Calculated properties

Within N12, Al$_3$PAs$_2$ (Pmm2) is found to have an atomic volume of 21.4 Å³ per atom.
Within optB88-vdW, MnCr$_2$Zr (F$\bar{4}$3m) is found to have an atomic volume of 13.5 Å³ per atom.
Within PET-OMAD-S (machine-learned potential), Ga$_2$In$_2$As$_3$Sb (P3m1) (+0.8% uniaxial strain along [1-100]) is found to have an atomic volume of 27.0 Å³ per atom.
Cd$_2$Co$_3$B$_2$ (Cmmm) was studied in PET-OMat-S (machine-learned potential), where its atomic volume equals 11.9 Å³ per atom.
When unstrained CuAlO2 (R-3m) is measured, the volume is 10.04 Å³/atom (diffraction). 3R-copper aluminum oxide (+3% biaxial strain in the (10-10) plane) was studied in DFT-PBEsol, where its atomic volume equals 10.4 Å³ per atom.
Within DFT-PBEsol, LaSbAs$_2$O$_8$ (I$\bar{4}$) is found to have an atomic volume of 12.6 Å³ per atom.
Within optB88-vdW, InAg$_4$Au (Pm) is found to have an atomic volume of 18.7 Å³ per atom.
CuLi$_5$O$_4$ (C2/m) was studied in DFT-r2SCAN, where its atomic volume equals 9.4 Å³ per atom.
HgAg$_2$Br$_2$I$_2$ (P1) was studied in DFT-PBEsol, where its atomic volume equals 33.3 Å³ per atom.
Within EAM (force field), MoW7 (P4/mmm) is found to have an atomic volume of 15.9 Å³ per atom.
Within PET-OMAD-S (machine-learned potential), ZnCu$_2$SiSe$_2$Te$_2$ (Fmm2) (-2% uniaxial strain along [001]) is found to have an atomic volume of 23.3 Å³ per atom.
Within DFT-r2SCAN, InCdSbS (R3m) is found to have an atomic volume of 30.5 Å³ per atom.
AgPd3AuSn (P1) was studied in DFT-r2SCAN, where its atomic volume equals 16.6 Å³ per atom.
In experiments on SrSnO3 (Pnma), the volume is 13.07 Å³/atom (diffraction). Within PET-OMat-S (machine-learned potential), strontium stannate (R$\bar{3}$c) is found to have an atomic volume of 13.8 Å³ per atom.
Within AM05, CrVC (P3m1) is found to have an atomic volume of 10.0 Å³ per atom.
InLaLi$_2$O$_4$ (I$\bar{4}$2m) was studied in MACE-MPA-0 (machine-learned potential), where its atomic volume equals 12.9 Å³ per atom.
Within Tersoff (force field), GeSi3 (P-4m2) (-0.75% biaxial strain in the (001) plane) is found to have an atomic volume of 20.5 Å³ per atom.
HfNb2 (Cmcm) was studied in DFT-r2SCAN, where its atomic volume equals 19.4 Å³ per atom.
Within r2SCAN-L, InHCl (I4/mmm) is found to have an atomic volume of 25.4 Å³ per atom.
Au$_{10}$MoCr (C2/m) was studied in HISS (remark: doubtful), where its atomic volume equals 17.6 Å³ per atom.
ZnNiSc$_2$ (Fm$\bar{3}$m) was studied in DFT-PBEsol, where its atomic volume equals 16.6 Å³ per atom.
AlGaB$_2$N$_4$ (Amm2) (+0.8% biaxial strain in the (001) plane) was studied in PET-OMAD-S (machine-learned potential), where its atomic volume equals 8.3 Å³ per atom.
MoCaSrBaO$_6$ (F$\bar{4}$3m) was studied in DFT-HSE06, where its atomic volume equals 14.4 Å³ per atom.
WZr$_4$ (P$\bar{1}$) was studied in vdW-DF3-opt1, where its atomic volume equals 20.8 Å³ per atom.
Zr2VTiSi4 (Pm) was studied in DFT-PBEsol, where its atomic volume equals 15.6 Å³ per atom.
Al$_2$W$_3$Si$_4$ (C2) was studied in DFT-r2SCAN, where its atomic volume equals 13.9 Å³ per atom.
Ga5PAs4 (I-4m2) was studied in DFT-PBEsol, where its atomic volume equals 22.1 Å³ per atom.
Experiment gives NiSi (Pnma) a volume of 12.09 Å³/atom (diffraction). Within DFT-PBEsol, nickel monosilicide (Pmmn) is found to have an atomic volume of 11.2 Å³ per atom.
SiGe (Pmma) was studied in vdW-DF-cx, where its atomic volume equals 22.0 Å³ per atom.
Mg$_2$SrP$_2$O$_8$ (R$\bar{3}$) was studied in DFT-r2SCAN, where its atomic volume equals 11.2 Å³ per atom.
WCo2Cu (I4/mmm) was studied in HISS (remark: doubtful: a missing or small moment may come from starting with too little spin, or none), where its atomic volume equals 11.4 Å³ per atom.
Within DFT-r2SCAN, Zn$_2$CdS$_3$ (Imm2) is found to have an atomic volume of 21.3 Å³ per atom.